Formula  Space group  System  lab value  Functional  Remark  Result
Cd2SeSO8  Amm2  -  -  DFT (LDA)  -  CBM effective mass 0.40 mₑ
rock-salt zirconium monoarsenide  -  -  -  SCAN  -  E_f -1.22 eV atom⁻¹
trigonal scandium aluminum antimonide ScAlSb2  P3m1  -  -  PET-OMat-S (machine-learned potential)  -  atomic volume 33.1 Å^3/atom
CdZnS2  P3m1  -3% biaxial strain in the (11-20) plane  -  DFT-PBEsol  -  lowest zone-centre optic mode frequency (negative when imaginary) 47.01 cm⁻¹
orthorhombic Hf2ZrSiO8  Imm2  -  -  DFT-PBE  -  calculated E_g 2.60 eV
Pt2Mo-type Ni2V  -  uniaxial [100] strain of +4.5%  Ni2V (Immm): a = 2.559, b = 3.549, c = 7.641 Å (diffraction, on the paper's own axes)  DFT-PBEsol  -  a-axis lattice constant 2.610 angstrom; lattice constant b 3.390 angstrom; lattice parameter c 7.540 angstrom; density 8.382 g/cm3; mean NN distance 2.481 angstrom; shortest V nearest-neighbour distance 2.481 angstrom
orthorhombic niobium tungsten silicide NbWSi4  Amm2  -  -  PBE+rVV10L  doubtful: it includes the strain energy of another functional's geometry  E_f -0.19 eV atom⁻¹
trigonal Au5Cu3Sn8 intermetallic  P-3m1  -  -  DFT-PBEsol  -  N(E) within ~0.4 eV of E_F 0.348 states/eV per atom
tetragonal MnCaSO2  P4/mmm  -  -  WC  -  calculated E_g 0.00 eV
orthorhombic AlB7P8  Pmm2  at 4 gigapascals  -  r2SCAN+D3(BJ)  -  atomic volume 15.3 Å^3/atom
tetragonal titanium tungsten oxide TiWO5  I4mm  at 8 gigapascals  -  DFT-r2SCAN  -  a-axis lattice constant 5.116 angstrom; lattice parameter c 8.800 angstrom; density 4.495 g/cm3; mean NN distance 1.823 angstrom; shortest Ti nearest-neighbour distance 1.820 angstrom; longest Ti–neighbour distance in the first coordination sphere 1.860 angstrom
SiWO5  Amm2  -  -  MACE-MPA-0 (machine-learned potential)  -  atomic volume 12.0 Å^3/atom
trigonal ordered ZnSe0.5S0.5  P3m1  +2% axial strain along [11-20] at fixed cross-section  -  DFT-PBEsol  -  lowest zone-centre optic mode frequency (negative when imaginary) 45.42 cm⁻¹; average ε_∞ 6.658; static refractive index n(0) averaged over directions 2.580
monoclinic chromium iron iodide CrFeI4  Cm  -  -  LAK  -  magnetic moment per atom 1.32 μB per atom
monoclinic hafnium platinum sulfide HfPtS4  P2/m  -  -  LDA (VWN)  doubtful: the k-points may have missed a band edge, or a crossing of bands  CBM effective mass 0.39 mₑ
hexagonal Zn3Se2Te  P6_3mc  -  -  DFT-PBEsol  -  E_f -0.55 eV atom⁻¹
rhombohedral Hf2CAs  R-3m  -  -  DFT-r2SCAN  -  N(E) within ~0.2 eV of E_F 0.314 states/eV per atom; Fermi-surface average of v_F 6.671 10⁵ m/s
trigonal TiTa intermetallic  P3m1  at 3 gigapascals  -  DFT-PBE  -  N(E) within ~0.2 eV of E_F 1.397 states/eV per atom
cubic NbW3 intermetallic  Pm-3m  cell parameters taken from NbZn3  -  DFT-PBEsol  -  N(E) within ~0.2 eV of E_F 1.231 states/eV per atom; Fermi-surface average of v_F 4.184 10⁵ m/s; c11 38.49 GPa; c12 607.2 GPa; c44 -213.3 GPa; orientationally averaged unscreened plasma frequency 8.404 eV
Bi2Sb2Se3Te3  Pm  -1.5% biaxial strain in the (001) plane  -  r2SCAN+rVV10  -  calculated E_g 0.36 eV
monoclinic ordered ZnSe0.5Te0.5  Pm  -  -  Stillinger-Weber (force field)  -  lowest zone-centre optic mode frequency (negative when imaginary) 61.48 cm⁻¹
orthorhombic PdAuSn8 intermetallic  C222  +0.75% (001) biaxial strain  -  PET-OMat-S (machine-learned potential)  -  atomic volume 25.9 Å^3/atom
cubic LaSe (lanthanum monoselenide)  Fm-3m  cell parameters taken from LaTe  -  PET-MAD-S 1.6 (machine-learned potential)  -  G_H 10.64 GPa; modulus of elasticity (Hill average) 28.89 GPa; c11 61.99 GPa; c12 19.87 GPa; c44 6.48 GPa; polycrystalline Poisson's ratio ν (Hill average) 0.358
Nb2TiWS8  Cm  -  -  MACE-MPA-0 (machine-learned potential)  -  E_f -0.74 eV atom⁻¹
orthorhombic LiTaO3 (lithium tantalate)  Cmcm  -  -  DFT (LDA)  -  energy relative to the R3c phase 252.7 meV per atom
wurtzite InN  P63mc  +1% biaxial strain in the (11-20) plane  -  DFT-r2SCAN  -  lowest zone-centre optic mode frequency (negative when imaginary) 84.79 cm⁻¹
trigonal ordered Sn0.5Ge0.5Se2  P-3m1  +1% (0001) biaxial strain  -  r2SCAN+D3(BJ)  -  atomic volume 24.8 Å^3/atom
tetragonal PtCuAl2 intermetallic  P4/mmm  -  -  PET-OMat-S (machine-learned potential)  -  E_f -0.59 eV atom⁻¹
WTe2 (tungsten ditelluride)  -  ultrathin sheet, uniaxial ΔL/L_0 = +2% along the in-plane direction orthogonal to a shortest lattice vector  -  DFT-PBE  -  in-plane lateral strain -0.724 %
Mg2CrP2O9  Iba2  -  -  PBE+U  -  a-axis lattice constant 8.973 angstrom; lattice constant b 8.999 angstrom; lattice parameter c 9.198 angstrom
trigonal Ga3N2Sb  P3m1  -  -  DFT-PBEsol  -  density 6.214 g/cm3; mean NN distance 2.078 angstrom; a-axis lattice constant 3.161 angstrom; lattice parameter c 11.09 angstrom; N-site bond length averaged over the 4 nearest neighbours 1.949 angstrom
rutile hafnium oxide  -  -  HfO2 (amorphous): band gap 5.7 eV (electron energy loss spectroscopy)  HSE06@PBE  -  calculated E_g 5.70 eV